First-principles data

Compound, Symmetry, System, experiment, Method, Result
trigonal indium chromium oxide (In2CrO6), P-31m, -, -, PBEsol, volume 11.2 Å³/atom
orthorhombic Hf2N2S, Immm, -, -, SevenNet-l3i5 (machine-learned potential), formation energy -1.76 eV/atom
B1 InP, -, -, InP (F-43m): volume = 25.41 Å³/atom (diffraction), PET-MAD-S 1.6 (machine-learned potential), volume 20.7 Å³/atom
HfTa3C4, C2/m, -2% biaxial strain in the (100) plane, -, PBEsol, volume 10.9 Å³/atom